Simulation summary

Crystal & Space group & Theory & Remark & Result & experimental value \\
\hline
MgVO2 & R-3m & r²SCAN & - & largest atomic moment 2.08 μB; magnetisation 0.00 T; lead of parallel spins over the best other order -343 meV per magnetic atom & - \\
Ni$_9$Pd$_{22}$Tc$_{33}$ & P$\bar{6}$m2 & r²SCAN & the magnetic order is undecided & largest atomic moment 0.31 μB; magnetisation 0.04 T; size of the spin polarisation at Fermi level 6 %; lead of parallel spins over the best other order 0.0 meV per magnetic atom & - \\
Ba$_7$Cu$_8$O$_{48}$PtSi$_{16}$ & P1 & HSE06 & the magnetic order is undecided & largest atomic moment 0.74 μB; magnetisation 0.00 T; lead of parallel spins over the best other order -2 meV per magnetic atom & - \\
OTeU & P4/nmm & r²SCAN & - & largest atomic moment 1.79 μB; magnetisation 0.38 T; size of the spin polarisation at Fermi level 65 %; lead of parallel spins over the best other order 6 meV per magnetic atom & ordered moment = 2.1 μB (for U, neutron diffraction) \\
NiTcSbO7 & P-3 & r2SCAN+U+rVV10 & - & largest atomic moment 1.71 μB; magnetisation 0.00 T; lead of parallel spins over the best other order -2 meV per magnetic atom & - \\
FeAsO4 & P-1 & r2SCAN+U+rVV10 & - & largest atomic moment 3.89 μB; magnetisation 0.00 T; lead of parallel spins over the best other order -25 meV per magnetic atom & FeAsO4 (P21/c): ordered moment = 4.01 μB (for Fe, 4.2 K, time-of-flight neutron powder diffraction) \\
BCoFe & Ima2 & r²SCAN & - & largest atomic moment 2.51 μB; magnetisation 1.63 T; size of the spin polarisation at Fermi level 60 %; lead of parallel spins over the best other order 141 meV per magnetic atom & - \\
Co$_4$Mn$_4$Rh$_4$Sb$_3$Sn & P4mm & r²SCAN & - & largest atomic moment 3.80 μB; magnetisation 1.16 T; size of the spin polarisation at Fermi level 97 %; lead of parallel spins over the best other order 86 meV per magnetic atom & - \\
NaCo2ThN2 & P42/nnm & r²SCAN & - & largest atomic moment 1.54 μB; magnetisation 0.39 T; size of the spin polarisation at Fermi level 99 %; lead of parallel spins over the best other order 35.4 meV per magnetic atom & - \\
Al$_{14}$Mn$_{12}$Pb$_3$ & P4/mmm & r²SCAN & - & largest atomic moment 3.17 μB; magnetisation 0.00 T; size of the spin polarisation at Fermi level 0.00 %; lead of parallel spins over the best other order -28 meV per magnetic atom & - \\
CuNb$_7$O$_{21}$ScTc & P1 & r²SCAN & - & largest atomic moment 2.08 μB; magnetisation 0.00 T; lead of parallel spins over the best other order -2 meV per magnetic atom & - \\
InTi15O32 & Amm2 & r2SCAN+U & the magnetic order is undecided & largest atomic moment 0.63 μB; magnetisation 0.02 T; lead of parallel spins over the best other order 0.0 meV per magnetic atom & - \\
Cs$_2$Na & P6$_3$/mmc & r2SCAN+rVV10 & - & largest atomic moment 0.12 μB; magnetisation 0.00 T; size of the spin polarisation at Fermi level 40 % & - \\
Ti5N4 & I4/m & r²SCAN & the magnetic order is undecided & largest atomic moment 0.15 μB; magnetisation 0.00 T; size of the spin polarisation at Fermi level 0.00 %; lead of parallel spins over the best other order -3 meV per magnetic atom & - \\
Ni4Pt7 & P-1 & r²SCAN & - & largest atomic moment 1.07 μB; magnetisation 0.48 T; size of the spin polarisation at Fermi level 53 %; lead of parallel spins over the best other order 43 meV per magnetic atom & - \\
CoU$_6$ & I4/mcm & r²SCAN & the magnetic order is undecided & largest atomic moment 1.04 μB; magnetisation 0.14 T; size of the spin polarisation at Fermi level 10 %; lead of parallel spins over the best other order -5 meV per magnetic atom & - \\
Y5Ni3 & Cmcm & r²SCAN & the magnetic order is undecided & largest atomic moment 0.07 μB; magnetisation 0.06 T; size of the spin polarisation at Fermi level 9 % & - \\
FGdI$_8$O$_{23}$Sn & P1 & r2SCAN+rVV10 & the magnetic order is undecided & largest atomic moment 6.84 μB; magnetisation 0.15 T; lead of parallel spins over the best other order 0.0 meV per magnetic atom & - \\
AlB$_6$Fe$_7$ & Amm2 & r²SCAN & - & largest atomic moment 2.86 μB; magnetisation 1.33 T; size of the spin polarisation at Fermi level 28 %; lead of parallel spins over the best other order 11 meV per magnetic atom & - \\
B$_2$Co$_2$U & I4/mmm & r²SCAN & - & largest atomic moment 1.74 μB; magnetisation 0.00 T; size of the spin polarisation at Fermi level 0.00 %; lead of parallel spins over the best other order -78 meV per magnetic atom & - \\
Cr$_2$O$_6$W & P$\bar{3}$1m & r²SCAN & - & largest atomic moment 2.29 μB; magnetisation 0.00 T; lead of parallel spins over the best other order -113 meV per magnetic atom & Cr2O6W (P42/mnm): ordered moment = 2.14 μB (for Cr, 4.2 K) \\
Ag$_5$GaIn$_{12}$Zr$_{30}$ & I422 & PBEsol & the magnetic order is undecided & largest atomic moment 0.21 μB; magnetisation 0.09 T; size of the spin polarisation at Fermi level 15 %; lead of parallel spins over the best other order 1 meV per magnetic atom & - \\
AlGa$_2$Ir$_2$ & I4/mmm & r²SCAN & the magnetic order is undecided & largest atomic moment 0.37 μB; magnetisation 0.13 T; size of the spin polarisation at Fermi level 27 %; lead of parallel spins over the best other order 0.0 meV per magnetic atom & - \\
CuCrO4 & Pnma & r2SCAN+rVV10 & - & largest atomic moment 0.60 μB; magnetisation 0.00 T; lead of parallel spins over the best other order -45 meV per magnetic atom & - \\